Simulation summary

| Formula | Symmetry | System | Theory | V/N [Å3/atom] | measured |
|---|---|---|---|---|---|
| ZnCdSeTe | P3m1 | - | PET-OMAD-S (machine-learned potential) | 28.1 | - |
| SnGaNb6 | Pm-3 | - | PBEsol | 17.5 | - |
| Ba2N | R-3m | at 2 GPa | PBEsol | 30.3 | Ba2N (R-3m) at ambient pressure: volume 35.03 Å³/atom (293 K, diffraction) |
| hexagonal diamond Si | P6_3/mmc | - | PBE | 20.4 | Si (Fd-3m): volume 20.02 Å³/atom (diffraction) |